| crystal | symmetry | system | method | result | lab value |
|---|---|---|---|---|---|
| NaNbO3 | R3c | (11-20) surface, 5.5 Å film | PBEsol | calculated smallest direct gap 3.385 eV | bulk NaNbO3 (Pbcm): smallest direct gap = 4.45 eV (295 K, spectroscopic ellipsometry) |
| TiPtSi2 | P21/m | (010) surface, 3.7 Å film | PBEsol | mean distance to the nearest neighbour 2.383 Å; distance between the film's outermost nuclei 1.799 Å; shortest distance between two atoms 2.338 Å | - |
| Ba1 Ca1 F4 | R3̄m, #166 | (112̄0) surface, 4.1 Å thick | optB88-vdW | ionization energy 7.14 eV | - |
| Au1 In1 Te2 | P3m1, #156 | - | PBEsol | elastic constant C13 29.07 GPa; elastic constant C33 76.69 GPa; elastic constant C44 8.08 GPa; Poisson's ratio (Hill average) 0.396; longitudinal speed of sound in a polycrystal 2.963 km/s; transverse speed of sound in a polycrystal 1.232 km/s | - |